{"formula": "USbAs", "sg": "P4/nmm, tetragonal", "xc": "r2SCAN+rVV10", "max. atomic moment [Bohr magnetons]": 1.99, "magnetisation μ0M [T]": 0.00, "modulus of the electron spin polarization P(EF) [%]": 0.0}
{"formula": "Pr2MoC2", "sg": "P42/mnm", "xc": "r2SCAN meta-GGA", "formation energy per atom [eV per atom]": -0.2}
{"formula": "RbYO2", "sg": "P63/mmc", "xc": "r2SCAN meta-GGA", "mean atomic volume [A^3/atom]": 17}
{"formula": "NaAgF4 (sodium silver fluoride)", "sg": "C2/m, monoclinic", "xc": "a learned potential, on a structure that the potential relaxed and DFT didn't", "equilibrium volume V0 from ML force field relaxation only (no DFT relaxation) [A^3/atom]": 14.29, "ΔEf with both energy and relaxation from an ML potential instead of DFT [eV per atom]": -1.702, "MLP-predicted formation energy with respect to competing phases for a structure relaxed by the MLP only, without DFT [meV/atom]": 23, "experiment": "NaAgF4 (I4/mcm): volume 13.50 Å³/atom (diffraction)"}
{"formula": "Au3Ti4N3 (gold titanium nitride)", "sg": "R-3m, rhombohedral", "case": "plane: (0 0 1), along: 1 0 0", "xc": "r2SCAN meta-GGA", "ideal shear strength on the (001) plane along the a axis [GPa]": 2.3, "critical shear strain γc at peak stress [%]": 5}
{"formula": "Sr2ScO3Cl", "sg": "P4/nmm", "xc": "r2SCAN meta-GGA", "mass per unit volume [g/cm^3]": 4.29, "energy above the convex hull of competing phases [meV/atom]": -27, "energy of cohesion [eV per atom]": 5.82}
{"formula": "Ir2S3 (iridium sulfide)", "sg": "Pbcn, orthorhombic", "xc": "r2SCAN meta-GGA", "mean atomic volume [A^3/atom]": 16}
{"formula": "Ac2MnTcO6 (actinium manganese technetium oxide)", "sg": "Fm-3m, cubic", "case": "double counting: following, kelvin: 600", "xc": "PBEsol+DMFT at 600 K", "relative spectral weight of the magnetic ions at the poorer edge of that gap [%]": 58}